compound & space group & case & theory & remark & result & measured \\
\hline
CaHfPt$_2$ & P4/mmm & constrained to the CaHfNi$_2$ lattice & DFT (r2SCAN) & - & in-plane ρλ product 10.73 10⁻¹⁶ Ω m²; c-axis resistivity–mean free path product 9.834 10⁻¹⁶ Ω m² & - \\
HfMoNiSi$_2$ & I$\bar{4}$m2 & constrained to the HfCoNiSi$_2$ lattice & hybrid DFT (HSE06) & - & lowest ω$_{opt}$(Γ) (< 0 if imaginary) 128.5 cm-1 & - \\
zincblende indium phosphide & - & (110) plane strained biaxially by +2%, remaining dimensions unchanged & LDA+SOC & - & E$_{strain}$ 10.03 meV/atom; average in-plane stress (σ$_{xx}$ + σ$_{yy}$)/2 (tensile > 0) 3.108 GPa & - \\
HfRu$_2$Ge & Fm$\bar{3}$m & - & DFT (PBEsol) & - & density of states within about 0.2 eV of the Fermi energy 0.096 states/eV per atom; G$_H$ 108.0 GPa; Hill Young's modulus E$_H$ 281.4 GPa; C11 405.8 GPa; C12 154.1 GPa; C44 97.47 GPa & - \\
Al$_6$P$_3$As$_2$Sb & Pmm2 & - & DFT (PBEsol) & doubtful & ε$_s$ 11.5 & - \\
AgK$_2$Rb$_2$F$_5$ & C2/m & - & DFT (r2SCAN) & - & conduction-band effective mass 0.65 m₀ & - \\
BaMg$_2$AgZn & I4mm & - & SevenNet-l3i5 (machine-learned potential) & - & lowest ω$_{opt}$(Γ) (< 0 if imaginary) 68.90 cm-1 & - \\
rock-salt TaC & Fm-3m & - & PET-MAD-S 1.6 (machine-learned potential) & - & volume 11.1 Å³/atom & volume = 11.04 Å³/atom (diffraction) \\
pyrochlore Lu2V2O7 & Fd-3m & - & PBEsol+DMFT & - & largest paramagnetic-state d-shell local moment at long times 0.986 μ_B; largest instantaneous d-shell magnetic moment 1.523 μ_B & - \\
Rb$_3$ClBr$_2$ & Immm & - & DFT (PBEsol) & - & volume 38.4 Å³/atom & - \\
Si4GeSn3 & Cm & -2% uniaxial strain along [100] & DFT (r2SCAN) & without LO-TO splitting & highest optical phonon frequency at Γ 427 cm-1 & - \\
BaCF & C2/m & - & DFT (r2SCAN) & - & conduction-band effective mass 0.88 m₀ & - \\